Computed values

Within DFT (PBE), C7 Si1 in P3m1 is found to have a calculated density of 3.387 g cm⁻³, an average nearest-neighbor distance of 1.583 angstrom, a lattice parameter a of 2.668 angstrom, a cell parameter along the c axis of 8.919 angstrom and a ⟨d<sub>NN</sub>⟩ (C site, 4-fold coordination) of 1.631 angstrom.
Within MACE-MPA-0 (machine-learned potential), As1 Cl2 Cs1 Sr2 in P-6m2 is found to have a formation enthalpy of -1.73 eV per atom.
chalcopyrite CuGaSe2 in I-42d (at 2 GPa) was studied in hybrid DFT (HSE06), where its calculated smallest direct gap equals 1.279 eV. In the lab, CuGaSe2 (chalcopyrite, I-42d) at ambient pressure shows a band gap of 1.65 eV.
Ag2 F6 Fe1 Li1 in P2<sub>1</sub>/c was studied in PBE+U, where its magnetic moment per atom equals 0.50 Bohr magnetons per atom.
rock-salt RbH in Fm-3m (+0.75% biaxial strain in the (001) plane) was studied in DFT (PBE), where its atomic volume equals 28.0 A^3/atom. In the lab, unstrained RbH (Fm-3m) shows a volume of 27.35 Å³/atom (298 K, diffraction).
As2 Ga1 In2 P1 in Immm (at 2 GPa) was studied in DFT (PBE), where its atomic volume equals 21.3 A^3/atom.
Within DFT (PBE), Co1 Mn1 Ni2 in Pmmm (+1.5% uniaxial strain along [010]) is found to have an atomic volume of 11.5 A^3/atom.
Cd1 Mn3 Te4 in P-3m1 (at 1.5 GPa) was studied in RPBE, where its highest spin magnetic moment among all atomic sites equals 4.097 μ_B.
Mo1 Re1 S4 in Cm was studied in r2SCAN+D3(BJ), where its density of states within about 0.2 eV of the Fermi energy equals 0.469 states/eV per atom.
C1 Hg1 Ru3 in Pm-3m (-1% uniaxial strain along [110]) was studied in DFT (r2SCAN), where its density of states within about 0.2 eV of the Fermi energy equals 0.611 states/eV per atom.
Within GLLB-SC, antifluorite Mg<sub>2</sub>Ge in Fm-3m is found to have a directional harmonic mean hole mass ⟨1/m<sub>h</sub>*⟩⁻¹ of 0.209 mₑ. Experimentally, it has a hole mass of 0.31 m_e (quoted in a review).
C5 Hf2 Ta3 in R-3m (+1% uniaxial strain along [1-100]) was studied in optB88-vdW, where its density of states within about 0.2 eV of the Fermi energy equals 0.261 states/eV per atom, its strain energy per atom equals 1.673 meV/atom and its uniaxial stress σ (positive in tension) equals 4.745 GPa.
TiVCN in R3m was studied in DFT (PBE) (remark: doubtful: it includes the strain energy of another functional's geometry), where its formation enthalpy equals -1.01 eV per atom.
Within DFT (PBE), Tm2NiIn8 in P4/mmm is found to have a lattice parameter a of 4.612 angstrom and a cell parameter along the c axis of 12.05 angstrom.
Within DFT (PBE), high quartz (SiO<sub>2</sub>) (+1.5% biaxial strain in the (11-20) plane) is found to have a mean in-plane stress (negative in compression) of 3.032 GPa.
Ga1 In1 O3 in Cm was studied in DFT (r2SCAN), where its m<sub>e</sub>* equals 0.21 mₑ.
ordered CdSe<sub>0.4</sub>Te<sub>0.6</sub> in I-4m2 was studied in PET-OMAD-S (machine-learned potential), where its atomic volume equals 31.7 A^3/atom.
Within DFT (PBE), ordered Ba<sub>0.5</sub>Ca<sub>0.5</sub>ZrO<sub>3</sub> in I-42m is found to have a calculated density of 5.323 g cm⁻³, an average nearest-neighbor distance of 2.216 angstrom, a lattice parameter a of 5.809 angstrom, a cell parameter along the c axis of 8.428 angstrom and a ⟨d<sub>NN</sub>⟩ (Ca site, 8-fold coordination) of 2.695 angstrom.
Within DFT-LDA, a freestanding sheet of Mo1 Se2 is found to have an E<sub>vac</sub> − E<sub>CBM</sub> of 3.76 eV.
Within PET-OMAD-S+D3(BJ) (machine-learned potential), C2 Hf1 Sn1 in Cm (+4.5% shear strain between [010] and [001]) is found to have a strain energy per atom of 6.955 meV/atom and a shear stress of 3.238 GPa.
C2 Cd1 Co6 Ti1 in P4/mmm was studied in DFT (r2SCAN), where its atomic volume equals 10.5 A^3/atom.
Within revPBE, SC16 GaAs in Pa-3 (remark: doubtful; without LO-TO splitting) is found to have a maximum zone-center phonon frequency (no LO-TO splitting) of 236 1/cm. Experiment gives GaAs (F-43m) a highest zone-centre phonon of 269.1 cm⁻¹ (polycrystal, 295 K, micro-Raman).
Hf1 Si4 W1 in Amm2 was studied in DFT (PBE), where its formation enthalpy equals -0.21 eV per atom.
Within MACE-MPA-0 (machine-learned potential), N2 Sn1 Zn1 in R-3m is found to have a formation enthalpy of 0.27 eV per atom.